First-principles data

InGa$_{2}$As$_{3}$ (Pm) (Pm ordering, 50% unlike pairs) was studied in PET-MAD-S 1.6 (machine-learned potential), where its atomic volume equals 24.7 Å³/atom.

Within DFT (PBE), ZrSn3S8 (R-3m) (-3% uniaxial strain along [0001]) is found to have an atomic volume of 24.0 Å³/atom.

Within SevenNet-l3i5 (machine-learned potential), Ta$_{3}$VO$_{10}$ (Pm) ((001) biaxial strain, ε = -0.8%) is found to have an atomic volume of 13.7 Å³/atom.

Within DFT (PBE), CuFeCr4S8 (F-43m) (remark: not the ground state) is found to have an atomic volume of 17.4 Å³/atom. When CuFeCr4S8 (F-43m) is measured, the volume is 17.36 Å³/atom (diffraction).